At the HSE06 hybrid DFT level, O4Pt3Rb2 (R-3m) shows a calculated energy gap of 2.79 eV.

At the HSE06 hybrid DFT level, Li2LuO4Sc (P2/c) shows a calculated energy gap of 6.02 eV.

According to HSE06 hybrid DFT, AsCaMg2P (P3m1) has a calculated energy gap of 1.99 eV.

According to r2SCAN meta-GGA, NaNi3O6 (Cm) has a calculated energy gap of 0.00 eV.

At the HSE06 hybrid DFT level, vanadium diiodide (VI2) (P2/m) shows a calculated energy gap of 3.16 eV.

According to HSE06 hybrid DFT, RbNaPtAs2 (Cmme) has a calculated energy gap of 1.67 eV.

According to HSE06 hybrid DFT, BaZnOS (Cmcm) has a calculated energy gap of 3.42 eV. As measured, BaZnOS (Cmcm) has a band gap of 3.9 eV (powder, diffuse reflectance).

According to r2SCAN meta-GGA, F4LiTl (Cmmm) has a calculated energy gap of 3.13 eV.

At the HSE06+D3 level, magnesium iodide (MgI2) (I-42d) shows a calculated energy gap of 4.69 eV.

At the r2SCAN meta-GGA level, FeSb3Zr5 (P6_3/mcm) shows a calculated energy gap of 0.00 eV.

At the HSE06 hybrid DFT level, AgAu2IS (P2_1) shows a calculated energy gap of 1.91 eV.

At the HSE06 hybrid DFT level, AuBrHgS (Pbcm) shows a calculated energy gap of 2.68 eV.

At the r2SCAN meta-GGA level, lithium aluminum telluride (LiAlTe2) (P4_12_12) shows a calculated energy gap of 2.34 eV.

According to HSE06 hybrid DFT, CuHgITe (Pmma) has a calculated energy gap of 1.93 eV.

According to HSE06 hybrid DFT, Cs3TlF4 (I4/mmm) has a calculated energy gap of 5.50 eV.

At the r2SCAN+rVV10 level, CaBiO2Br (P21/m) shows a calculated energy gap of 3.60 eV.